TlCuTc2O8 [C2/m]
functional: r²SCAN
average volume per atom: 16.3 Å³/atom

LiNdTi2O6 [Pmc21]
functional: r²SCAN
average volume per atom: 11.2 Å³/atom

Ba3Rh2Bi4 [C2/m]
functional: r²SCAN+rVV10
average volume per atom: 31.3 Å³/atom

BaInBi2 [C2/c]
functional: r²SCAN+rVV10
average volume per atom: 35.2 Å³/atom

Li4AgAl [Immm]
functional: r²SCAN
average volume per atom: 16.0 Å³/atom

Hf3Ni8Ga [R3m]
functional: r²SCAN
average volume per atom: 13.1 Å³/atom

HfNi5 [P6/mmm]
functional: r²SCAN
average volume per atom: 12.3 Å³/atom

Na3Ca(BO3)2 [P-3m1]
functional: r²SCAN
average volume per atom: 12.8 Å³/atom

RbSrCrF6 [Imma]
functional: r²SCAN+U
average volume per atom: 16.5 Å³/atom

RbSi3BO8 [C2]
functional: r²SCAN
average volume per atom: 12.9 Å³/atom

Ca3Zn(SeO3)4 [I41/a]
functional: r²SCAN
average volume per atom: 16.1 Å³/atom

CsSiHTeSe [Cm]
functional: r²SCAN+rVV10
average volume per atom: 30.4 Å³/atom

CaPd2Au5 [Pbam]
functional: r²SCAN
average volume per atom: 17.7 Å³/atom

Ba2Zr6BBr17 [I4/m]
functional: r²SCAN+rVV10
average volume per atom: 28.6 Å³/atom

K3Sm2TbSe6 [C2/m]
functional: r²SCAN+rVV10
average volume per atom: 29.3 Å³/atom

CoRh2Te6 [C2/m]
functional: r²SCAN+rVV10
average volume per atom: 23.6 Å³/atom

YMg6Al [Amm2]
functional: r²SCAN
average volume per atom: 23.0 Å³/atom

CeCoSb3 [Pbcm]
functional: r²SCAN
average volume per atom: 23.9 Å³/atom

La2Ni3Si5 [Ibam]
functional: r²SCAN
average volume per atom: 16.3 Å³/atom

PoI2Br6 [C2/c]
functional: r²SCAN+rVV10
average volume per atom: 38.2 Å³/atom

Na3FeB4O9 [P21/m]
functional: r²SCAN+U
average volume per atom: 10.8 Å³/atom

α-La(IO3)3
functional: r²SCAN
average volume per atom: 15.6 Å³/atom
experiment: volume = 15.50 Å³/atom (293 K, diffraction)

V2MoCr [F-43m]
functional: r²SCAN
average volume per atom: 13.3 Å³/atom

Ca5Te3O14 [Cmce]
functional: r²SCAN
average volume per atom: 12.9 Å³/atom